DFT results

Calculations on Li₆NiCoC₂O₁₄P₂ [Pm, monoclinic] with HSE06 yield a size of the largest magnetic moment inside any cobalt atomic sphere of 2.60 μB and a size of the largest magnetic moment inside any nickel atomic sphere of 1.72 μB. With HSE06, we obtain for In₂CuSe₂S₂ [C2, monoclinic] a size of the largest magnetic moment inside any copper atomic sphere of 0.40 μB and a size of the largest magnetic moment inside any selenium atomic sphere of 0.13 μB. Calculations on ZrFeI₆ [P3̄1m, trigonal] with HSE06 yield a size of the largest magnetic moment inside any iron atomic sphere of 3.65 μB. With HSE06, we obtain for InCrO3 [R-3] a size of the largest magnetic moment inside any chromium atomic sphere of 2.49 μB. Measurements on InCrO3 (Pnma) find an ordered moment of 2.5 μB (for Cr, at 1.5 K, by neutron diffraction, on a polycrystal). Calculations on CuLiCsBr₄ [P1̄, triclinic] with HSE06 yield a size of the largest magnetic moment inside any copper atomic sphere of 0.58 μB. With HSE06, we obtain for W₂ZnBa₃O₉ [C2, monoclinic] a size of the largest magnetic moment inside any tungsten atomic sphere of 0.36 μB. Calculations on Fe₃SbP₄O₁₆ [Pm, monoclinic] with HSE06 yield a size of the largest magnetic moment inside any iron atomic sphere of 4.02 μB, a size of the largest magnetic moment inside any antimony atomic sphere of 0.16 μB and a size of the largest magnetic moment inside any oxygen atomic sphere of 0.12 μB. Calculations on SrFeO3 [P21/m] with HSE06 yield a size of the largest magnetic moment inside any iron atomic sphere of 3.10 μB and a size of the largest magnetic moment inside any oxygen atomic sphere of 0.15 μB. In the lab, SrFeO3 (Pm-3m) shows an ordered moment of 0.3 μB (for O, approximate value, neutron diffraction). In the lab, SrFeO3 (perovskite, Pm-3m) shows an ordered moment of 2.7 μB (for Fe, 77 K, helical spin structure). Calculations on Ni₃BrCl₇ [Cm, monoclinic] with HSE06 yield a size of the largest magnetic moment inside any nickel atomic sphere of 1.65 μB, a size of the largest magnetic moment inside any chlorine atomic sphere of 0.16 μB and a size of the largest magnetic moment inside any bromine atomic sphere of 0.15 μB. Calculations on TiGaTl₂Br₆ [P1̄, triclinic] with HSE06 yield a size of the largest magnetic moment inside any titanium atomic sphere of 0.87 μB. Calculations on V₂FeK₃O₈ [P3̄m1, trigonal] with HSE06 yield a size of the largest magnetic moment inside any iron atomic sphere of 4.09 μB. With HSE06, we obtain for ScMnBi₂O₆ [C2/c, monoclinic] a size of the largest magnetic moment inside any manganese atomic sphere of 3.33 μB.